DFT results

Hf2Cr3Si (P63/mmc, hexagonal), yttrium substitutional on hafnium (Y_Hf), 25% Y substitution by rev-vdW-DF2 -> density of states N(E) averaged over approximately EF ± 0.4 eV 1.027 states/eV per atom
ScTaCr4 (F-43m), Hf substituting for Sc, 1 in 4 by HSE06 -> density of states N(E) averaged over approximately EF ± 0.4 eV 0.382 states/eV per atom
Ni3Sn-type Ni3In, chromium substitutional on indium (Cr_In), on 1 of 6 sublattice sites by r2SCAN -> density of states N(E) averaged over approximately EF ± 0.4 eV 0.910 states/eV per atom, spin polarization near the Fermi level -27.45 %, M_tot per cell 8.554 Bohr magnetons, largest local spin magnetic moment μ_spin 2.872 Bohr magnetons
hexagonal MnCoGe (P63/mmc, hexagonal) by r2SCAN -> density of states N(E) averaged over approximately EF ± 0.4 eV 0.461 states/eV per atom, spin polarization near the Fermi level -9.56 %, largest local spin magnetic moment μ_spin 3.656 Bohr magnetons [observed: ordered moment 2.4 μB (hexagonal Ni2In-type, for Mn, NMR)]
gamma′-Co4N, copper substitutional on cobalt (Cu_Co) (12-fold site), on 1 of 32 sublattice sites by TM -> density of states N(E) averaged over approximately EF ± 0.4 eV 0.975 states/eV per atom, spin polarization near the Fermi level -71.23 %, M_tot per cell 48.66 Bohr magnetons, largest local spin magnetic moment μ_spin 2.004 Bohr magnetons
Hf2Ti3Al2C3 (R-3m, rhombohedral) by SG4 -> density of states N(E) averaged over approximately EF ± 0.4 eV 0.338 states/eV per atom
NiCu11Sn4 (Pmm2, orthorhombic), neutral carbon interstitial defect (C_i), 32-atom supercell by HISS -> density of states N(E) averaged over approximately EF ± 0.4 eV 0.190 states/eV per atom
YZrBi (I4/mmm, tetragonal) by PBEsol -> density of states N(E) averaged over approximately EF ± 0.4 eV 0.917 states/eV per atom
RuNiCu (P3m1) by HISS -> density of states N(E) averaged over approximately EF ± 0.4 eV 0.679 states/eV per atom
Co2AgAl3 (P4/mmm, tetragonal) by PBEsol+SOC -> density of states N(E) averaged over approximately EF ± 0.4 eV 0.470 states/eV per atom
In5S8 (I-4m2, tetragonal) by LDA -> density of states N(E) averaged over approximately EF ± 0.4 eV 0.685 states/eV per atom
TiIrP (Pnma, orthorhombic) by HSE06 -> density of states N(E) averaged over approximately EF ± 0.4 eV 0.193 states/eV per atom
Ti8C3N4 (C2/m, monoclinic), phosphorus substitutional on carbon (P_C) (site 2 of 2), on 1 of 6 sublattice sites by LDA -> density of states N(E) averaged over approximately EF ± 0.4 eV 0.387 states/eV per atom
TaIrCu3Ni (R3m, rhombohedral) by HSE06 -> density of states N(E) averaged over approximately EF ± 0.4 eV 0.408 states/eV per atom, G_VRH 86.80 GPa, Young's modulus (Voigt–Reuss–Hill average) 231.3 GPa, maximum zone-centre vibrational frequency of the computational cell 406.8 cm-1, mixing enthalpy with respect to F-43m TaIrCu4 and F-43m TaIrNi4 28.43 meV atom⁻¹, ν (Hill average) 0.332
CaMgTl2Al (F222) by PBEsol -> density of states N(E) averaged over approximately EF ± 0.4 eV 0.314 states/eV per atom
TaW2MoSe8 (P-6m2, hexagonal), neutral lithium interstitial defect (Li_i), 36-atom supercell by optB88-vdW -> density of states N(E) averaged over approximately EF ± 0.4 eV 0.361 states/eV per atom
RuO2 (Pa-3), Sb substituting for Ru, 1 in 8 by HSE06 -> density of states N(E) averaged over approximately EF ± 0.4 eV 0.319 states/eV per atom
NbW3Al2N6 (P1), neutral N vacancy (site 4 of 4), 36-atom cell by HSE06 -> density of states N(E) averaged over approximately EF ± 0.4 eV 0.180 states/eV per atom
V7Ru (Im-3m, cubic), manganese substitutional on vanadium (Mn_V) (next to 8 V), on 1 of 28 sublattice sites by HSE06 -> density of states N(E) averaged over approximately EF ± 0.4 eV 0.940 states/eV per atom
NbVSb4 (Cm, monoclinic), hafnium substitutional on niobium (Hf_Nb), on 1 of 6 sublattice sites by r2SCAN -> density of states N(E) averaged over approximately EF ± 0.4 eV 0.342 states/eV per atom
V2GaC (P63/mmc, hexagonal), lithium substitutional on vanadium (Li_V), on 1 of 16 sublattice sites by r2SCAN -> density of states N(E) averaged over approximately EF ± 0.4 eV 0.533 states/eV per atom
ScMo2Al4 (I4/mmm, tetragonal) by MS0 -> density of states N(E) averaged over approximately EF ± 0.4 eV 0.452 states/eV per atom
Ta2Nb5 (I4/mmm), neutral Nb vacancy (site 1 of 3), 35-atom cell by HSE06 -> density of states N(E) averaged over approximately EF ± 0.4 eV 1.127 states/eV per atom
ScV2AlO6 (R3, rhombohedral), silicon substitutional on aluminum (Si_Al), on 1 of 4 sublattice sites by PBEsol -> density of states N(E) averaged over approximately EF ± 0.4 eV 0.448 states/eV per atom, spin polarization near the Fermi level 98.45 %, M_tot per cell 17 Bohr magnetons, largest local spin magnetic moment μ_spin 1.710 Bohr magnetons
Co7Pt (Fm-3m, cubic) by OFR2 -> density of states N(E) averaged over approximately EF ± 0.4 eV 1.075 states/eV per atom, spin polarization near the Fermi level -69.99 %, largest local spin magnetic moment μ_spin 1.786 Bohr magnetons, ΔE_mix vs. Fm-3m Co and Fm-3m Pt -3.879 meV atom⁻¹
Co2AgCu2 (P3m1), Zn substituting for Co (site 4 of 4), 8.33% Zn by r2SCAN -> density of states N(E) averaged over approximately EF ± 0.4 eV 0.529 states/eV per atom, spin polarization near the Fermi level -46.72 %, M_tot per cell 19.64 Bohr magnetons, largest local spin magnetic moment μ_spin 1.880 Bohr magnetons
SrMoNiP2 (I-4m2, tetragonal) by rev-vdW-DF2 -> density of states N(E) averaged over approximately EF ± 0.4 eV 0.514 states/eV per atom
Ti8CoIr7Rh8 (P2, monoclinic) by PBEsol -> density of states N(E) averaged over approximately EF ± 0.4 eV 0.717 states/eV per atom, mixing enthalpy with respect to P2/c TiIrRh and P2/c TiCoRh 2.921 meV atom⁻¹
Au4Ag4Sn (I4/mmm, tetragonal), neutral gold monovacancy (V_Au), 27-atom supercell by HSE06 -> density of states N(E) averaged over approximately EF ± 0.4 eV 0.236 states/eV per atom
CdGaBiTe (R3m, rhombohedral) by BEEF-vdW -> density of states N(E) averaged over approximately EF ± 0.4 eV 0.076 states/eV per atom
Sr2Au2Al (C2/m, monoclinic), neutral aluminum-on-gold antisite (Al_Au) (9-fold site), 30-atom supercell by r2SCAN -> density of states N(E) averaged over approximately EF ± 0.4 eV 0.595 states/eV per atom
V2Ru3Ir3 (Pm, monoclinic), neutral iridium monovacancy (v_Ir) (site 2 of 3), 32-atom supercell by HSE12s -> density of states N(E) averaged over approximately EF ± 0.4 eV 0.676 states/eV per atom